Calculated properties

Formula	Symmetry	Case	Functional	Remark	Result	experimental value
Ag1 H3 Li1	R3c	(11-20)-oriented surface, film thickness 10.0 Å	GGA-PBE	-	workfunction 4.35 eV	-
ordered Hf0.5Zr0.5S2	C2/m	two-dimensional structure, 2 monolayers	PBE+D3(BJ)	-	cleavage energy 0.42 J m⁻²	-
γ-HAlO2	Cmc2_1	neutral V_Al, supercell of 32 atoms	vdW-DF-C09	-	total spin magnetic moment of the cell 3 μB; maximum atom-resolved spin moment 0.418 μB	-
Cd1 Pb3 Rh2	Fmm2	(110)-oriented surface, film thickness 5.0 Å	GGA-PBE	-	surface energy γ 0.68 J m⁻²	-
HfSeTe	P3m1	sheet, 1 layer	LDA	doubtful: it includes the strain energy of another functional's geometry	E_f -1.00 eV atom⁻¹	-
ZnSiN2	R3m	neutral Si vacancy, 28-atom cell, from the pure elements	PBE+D3(BJ)	-	formation enthalpy 5.37 eV	-
GeBi2Te4	R-3m	-	rev-vdW-DF2	-	mean atomic volume 32.5 A^3/atom	volume 29.61 Å³/atom (diffraction)
Co1 Cu4	C2/m	(100)-oriented surface, film thickness 3.7 Å	GGA-PBEsol	-	total magnetic moment per atom 0.37 μB per atom	-
As1 Li1 Mn1	P4/nmm	(100)-oriented surface, film thickness 5.7 Å	r²SCAN	not the ground state; doubtful: it includes the strain energy of another functional's geometry	surface energy γ 0.56 J m⁻²	-
2H-CuInO2	P6_3/mmc	(11-20)-oriented surface, film thickness 5.0 Å	LDA	-	electron affinity χ 4.74 eV	-
Pb1 S2 Sn1	Amm2	(010)-oriented surface, film thickness 10.2 Å	GGA-PBEsol	-	surface energy γ 0.44 J m⁻²	-
Au1 Cd1	R-3m	neutral Cd_Au, supercell of 32 atoms	revPBE+D3(BJ)	-	mean density of states in a window of roughly ±0.4 eV centred on EF 0.283 states/eV per atom	-
Pt1 S7 Se1 Sn3	R3m	As_Se, 1/4 substitution	r²SCAN	-	total spin magnetic moment of the cell 1 μB; maximum atom-resolved spin moment 0.330 μB	-
Mo1 O10 Si1 V2	P-4	-	vdW-DF-C09	-	mean atomic volume 11.7 A^3/atom	-
Hf1 N3 Nb1 Ti1	Imm2	neutral V_N (site 2 of 3), 30-atom simulation cell, with respect to the elemental phases	PET-OMat-S (machine-learned potential)	-	formation enthalpy 2.75 eV	-
S2 Se1 Zn3	Cm	Sb_S (site 1 of 4), 8.33% Sb substitution	PBE0	-	theoretical largest gap near EF 1.439 eV; total spin magnetic moment of the cell 1 μB; maximum atom-resolved spin moment 0.287 μB	-
211 MAX phase Nb2AlC	-	neutral C_i, 32-atom simulation cell, with respect to the elemental phases	GGA-PBE	-	formation enthalpy 0.93 eV	-
tetragonal SnF2	-	(001)-oriented surface, film thickness 8.2 Å	LDA	doubtful: it includes the strain energy of another functional's geometry	surface energy γ 0.19 J m⁻²	-
C3 Ge2 Si3 Sn2	Cm	neutral V_Si (site 3 of 3), supercell of 30 atoms	GGA-PBE	-	mean density of states in a window of roughly ±0.4 eV centred on EF 0.147 states/eV per atom	-
Al1 Li2 Pd1	F-43m	(110)-oriented surface, film thickness 4.3 Å	r²SCAN	-	workfunction 3.55 eV	-
ordered Sn0.5Si1.5GeC	P3m1	Ga_Sn, 1/4 substitution	PET-MAD-S 1.6 (machine-learned potential)	-	substitution energy -0.73 eV	-
Al3InP2As2	Pm	-	GGA-PBE	-	E_f -0.47 eV atom⁻¹	-
ordered Ge1.5Si1.5N4	R3	O_N (next to 3 Si), 1/16 substitution	PBE+D3(BJ)	doubtful: it includes the strain energy of another functional's geometry	substitution energy 0.56 eV	-
wurtzite-derived MgGeN2	-	(100)-oriented surface, film thickness 11.1 Å	HSE06@PBE	-	ionization potential 5.74 eV	-
24H-CdI2	P3m1	sheet, 1 layer	r2SCAN+D3(BJ)	-	average distance from each atom to its closest neighbor 3.004 Å; thickness excluding van der Waals radii 3.454 Å; a 4.258 Å	-
Ta2GaC MAX phase	P63/mmc	(10-10) surface, 10.7 Å film	GGA-PBEsol	-	mean density of states in a window of roughly ±0.2 eV centred on EF 0.488 states/eV per atom	-
Cu2STe	P4mm	Sb substituting for S, 25% Sb	LDA	-	mean density of states in a window of roughly ±0.4 eV centred on EF 0.504 states/eV per atom	-
B1 Fe2	I4/mcm	(101)-oriented surface, film thickness 6.4 Å	r²SCAN	-	workfunction 4.17 eV	B1 Fe2 (I4/mcm): work function 3.3 eV
ordered W0.5Mo0.5O3	P4/n	-	HSE06@PBE	-	theoretical largest gap near EF 2.497 eV; theoretical electronic gap between occupied and empty levels 2.497 eV	-
Al1 Ga1 N1 P1	P3m1	(11-20)-oriented surface, film thickness 5.2 Å	RPBE	-	electron affinity χ 3.87 eV	-
Pt1 Te1	R-3m	neutral V_Te, 28-atom simulation cell, Te-rich chemical potentials	PET-OMat-S (machine-learned potential)	-	formation enthalpy 1.98 eV	-
MnP-type WP	Pnma	-	GGA-PBEsol	-	a 5.691 Å; cell length b 3.229 Å; c lattice constant 6.225 Å; mass per unit volume 12.47 g/cm3; average distance from each atom to its closest neighbor 2.458 Å; smallest interatomic separation 2.458 Å	a = 5.717, b = 3.238, c = 6.219 Å (diffraction, on the paper's own axes), density 12.365 g/cm³ (X-ray)